First-principles data

| crystal | space group | system | method | result | experiment |
|---|---|---|---|---|---|
| C2H6Cd | No. 14 | - | HSE06+D3 | calculated Eg (direct) 5.054 eV | - |
| C6H12Se2 | No. 2 | at 1.5 gigapascals | LDA | calculated Eg (direct) 1.831 eV | - |
| C26H28N4O2 | No. 14 | at 0.5 gigapascals | ωB97X | calculated Eg (direct) 6.892 eV | - |
| black orthorhombic CsPbI3 | - | +1.5% biaxial strain in (001), no Poisson relaxation | M06-SX | calculated Eg (direct) 3.528 eV | - |
| SnSi3S8 | No. 5 | - | PBEsol+D3(BJ) | calculated Eg (direct) 2.376 eV | - |
| GaAl2As3 | No. 156 | +3.6% (0001) biaxial strain | HSE06 | calculated Eg (direct) 1.336 eV; hole eff. mass (directional harmonic avg.) 0.206 m_e; direction-averaged in-plane stress σip (positive for tension) 5.525 GPa | - |
| coesite (SiO2) | No. 15 | +2% (100) biaxial strain | evGW0@r²SCAN | calculated Eg (direct) 9.099 eV; median of the energy distribution of optical transitions 17.21 eV | unstrained SiO2 (P42/mnm): optical gap 8.75 eV (single crystal, 290 K, optical absorption threshold) |
| SiH3BrClF | No. 62 | - | r²SCAN+D3(BJ) | calculated Eg (direct) 2.620 eV | - |
| K2Zr2O5 | C2/m | - | B3LYP | calculated Eg (direct) 5.601 eV; median of the energy distribution of optical transitions 10.39 eV | - |
| K4Li2AlGaP4 | I222 | +1.5% biaxial strain in the (001) plane | HSE06 | calculated Eg (direct) 2.588 eV; E_strain 1.942 meV atom⁻¹; direction-averaged in-plane stress σip (positive for tension) 0.938 GPa | - |
| Cu2HgAl2S5 | No. 8 | - | TASK | calculated Eg (direct) 1.308 eV | - |
| Ba3SrTaNbO9 | P3m1 | - | PBEsol | calculated Eg (direct) 3.268 eV | - |